First-principles data

crystal & symmetry & system & functional & remark & result & experimental value \\
\hline
Zn2AlO2(BO3) & Pbam & - & r²SCAN & - & B$_0$ 193 GPa & - \\
Lu6Ni16Ge7 & Fm-3m & - & r²SCAN & - & V/N 13.9 Å3/atom & - \\
trigonal Na$_2$Sc$_3$Te$_4$ & P$\bar{3}$m1 & - & r2SCAN+rVV10 & - & E$_f$ -1.21 eV atom⁻¹ & - \\
triclinic Be$_2$GeO$_4$ & P$\bar{1}$ & - & r²SCAN & - & B$_0$ 170 GPa & - \\
rhombohedral Mg$_2$Ti$_3$Pt$_{21}$Cu$_2$ & R$\bar{3}$m & - & r²SCAN & - & crystal density 17.62 g cm⁻³; energy relative to competing phases 19 meV per atom; atomization energy per atom 5.80 eV atom⁻¹; total density of states (TDOS) at E$_F$ 0.78 per eV per atom & - \\
triclinic W$_4$Sb(N$_2$)(N$_3$)$_{23}$ & P1 & - & HSE06+D3 & - & calculated electronic band gap E$_g$ with SOC included 1.18 eV; crystal density 2.58 g cm⁻³; energy relative to competing phases 789 meV per atom & - \\
rhombohedral TlZn$_6$Be$_6$AuS$_{14}$ & R3 & - & r2SCANh & - & E$_f$ -0.92 eV atom⁻¹ & - \\
Ca4ZnO5 & I4 & - & HSE06 (on a learned potential's structures, which DFT didn't relax again where its forces were small, with any size correction from that potential's own relaxations, and in HSE06's lattice) & here with no correction for the supercell's size & V_O hopping barrier E$_{mig}$ for the easiest percolating pathway at the HSE06 level 0.91 eV & - \\
monoclinic Ni$_2$SiP$_5$ & C2/m & (10$\bar{1}$) surface, no spin & r²SCAN & - & surface energy 1.05 J m-2 & - \\
rhombohedral Hf$_2$Zr$_5$N$_8$ & R$\bar{3}$m & - & r²SCAN & - & crystal density 8.45 g cm⁻³; energy relative to competing phases 75 meV per atom; atomization energy per atom 7.14 eV atom⁻¹; total density of states (TDOS) at E$_F$ 0.23 per eV per atom & - \\
tetragonal NaLiCa$_2$Lu$_2$Si$_2$O$_8$F$_4$ & I4$_1$/acd & - & a calculation of Ce³⁺'s light (r2SCAN+U ΔSCF and a learned potential's force constants) & - & bandwidth of each component of the Ce³⁺ emission doublet at 300 K 242 meV & - \\
beta-Li$_3$VO$_4$ & - & - & r²SCAN & - & calculated band gap 4.45 eV & optical gap = 3.87 eV (single crystal, UV-visible transmission edge) \\
orthorhombic Si$_2$N$_2$Te & Cmc2$_1$ & - & r²SCAN & - & crystal density 4.33 g cm⁻³; energy relative to competing phases 199 meV per atom; atomization energy per atom 4.96 eV atom⁻¹ & - \\
BaPd3O7 & R-3 & - & r2SCAN+rVV10 & - & B$_0$ 85 GPa & - \\
tetragonal SrBe$_2$P$_2$ & I4/mmm & - & r2SCAN+rVV10 & - & B$_0$ 76 GPa & - \\
pyrochlore La2Hf2O7 & Fd-3m & - & HSE06 & - & E$_f$ -3.69 eV atom⁻¹ & - \\